Crystal, Symmetry, System, Method, Average volume per atom [Å^3/atom], lab value
Zn₂PbSeTe₂, Cm, -, r2SCAN, 31.2, -
MoW₃S₈, P6̄m2, -, r2SCAN+rVV10, 18.1, -
AlCo₃V₂, P4/mmm, -, r2SCAN, 11.9, -
AlCuAu₂, P4/mmm, -, r2SCAN, 15.2, -
GaTlNa₂Se₆, Cm, -, HSE06, 27.8, -
orthorhombic perovskite strontium zirconium oxide, Pnma, -, PET-OMat-S (machine-learned potential), 14.2, volume 13.79 Å³/atom (diffraction)
KRbLiAs, F4̄3m, -, WC, 31.7, -
ScSbSe, P4/nmm, +4.5% [001] uniaxial strain, r2SCAN, 25.2, -